Hf3ZrFe8 (space group R3m) | r2SCAN | volume 15 Å³/atom
Y₅ScFe₂O₂ (space group Amm2, no. 38), at the lattice parameters of Y₅ScGa₂O₂ | HISS | highest spin moment of any atom 2.895 μB
Hg₂Zn₃Se₅ (space group R3m, no. 160) | r2SCAN | E_f -0.6 eV per atom
BaMg₂Au₂ (space group I4/mmm, no. 139), ε_[001] = +1.5%, uniaxial | SCAN | DOS within ~0.2 eV of EF 0.424 states/eV per atom | E_strain 0.648 meV atom⁻¹ | uniaxial stress (+ tensile, − compressive) 0.616 GPa
In₃S₄ (space group Cmmm, no. 65), ε_[010] = -1%, uniaxial | r2SCAN | volume 23 Å³/atom; vs measured: unstrained In3S4 (Fd-3m): volume 22.02 Å³/atom (diffraction)
TiBi₂Sb (space group Cmc2₁, no. 36), at the lattice parameters of HfBi₂Sb | r2SCAN | ΘD (elastic) 181.5 K
Hf₁₂Te₃S (space group P1, no. 1), +3.6% isotropic strain within the (001) plane | HSE06 | calculated energy band gap 0.0 eV
MgMnCoPt (space group P-42m), +2% biaxial strain in the (100) plane, other dimensions held | MACE-MPA-0 (machine-learned potential) | E_strain 9.620 meV atom⁻¹ | ⟨σ∥⟩ (tension positive) 5.176 GPa